- orthorhombic Tl₃Mg₅Sm (space group Amm2): DFT (r2SCAN) density 6.71 g/cm³, energy above competing phases 5 meV/atom, states at Fermi level 0.42 per eV per atom
- orthorhombic Fe$_3$VO$_6$ (space group Pna2$_1$): r²SCAN+U magnetic moment 0.00 μB per atom
- spinel CdAl$_2$Se$_4$: r²SCAN+rVV10 volume 22.7 Å³ per atom; vs lab value: CdAl2Se4 (I-4): volume 25.20 Å³/atom (diffraction)
- post-spinel NaV$_2$O$_4$: r²SCAN+U volume 10.1 Å³ per atom; vs lab value: NaV2O4 (C2/c): volume 11.58 Å³/atom (293 K, diffraction)
- orthorhombic RbBa$_5$Sn$_2$Bi (space group Amm2): r²SCAN+rVV10 magnetic moment 0.00 μB per atom
- hexagonal GdMgAu (space group P$\bar{6}$2m): r²SCAN+rVV10 volume 22.8 Å³ per atom; vs lab value: volume 22.72 Å³/atom (diffraction)
- rhombohedral RbNi$_2$S$_3$ (space group R$\bar{3}$m): r²SCAN+rVV10 density 3.98 g/cm³, energy above competing phases 20 meV/atom, cohesive energy 4.07 eV/atom
- rock salt CoO: HSE06+D3 calculated least direct gap 4.17 eV, density 6.46 g/cm³; vs lab value: density 6.438 g/cm³ (298 K)